Hf<sub>3</sub>SnO<sub>8</sub> (No. 3)
functional: HSE06
calculated minimum direct energy gap: 5.70 eV

Sb<sub>2</sub>Se<sub>2</sub>S (No. 166)
functional: HSE06
calculated minimum direct energy gap: 0.36 eV
calculated energy gap including spin-orbit interaction: 0.24 eV
lab value: Sb2Se2S (alloy, Pnma): band gap 1.25 eV (nanostructure, optical absorption)

AuScO<sub>2</sub> (No. 194)
functional: HSEsol
calculated minimum direct energy gap: 2.83 eV
calculated energy gap including spin-orbit interaction: 2.57 eV
density ρ: 8.45 g/cm3
signed distance to the hull of all other phases (positive above): 28 meV per atom

BaTi<sub>2</sub>O<sub>5</sub> (No. 62)
functional: HSE06
calculated minimum direct energy gap: 4.87 eV
calculated energy gap including spin-orbit interaction: 4.70 eV
density ρ: 4.71 g/cm3
signed distance to the hull of all other phases (positive above): -14 meV per atom
lab value: BaTi2O5 (C2): optical gap 3.4 eV (roughly, at an unstated temperature, from the optical absorption edge, on a single crystal); BaTi2O5 (monoclinic, C2): density 5.2 g/cm³ (single crystal)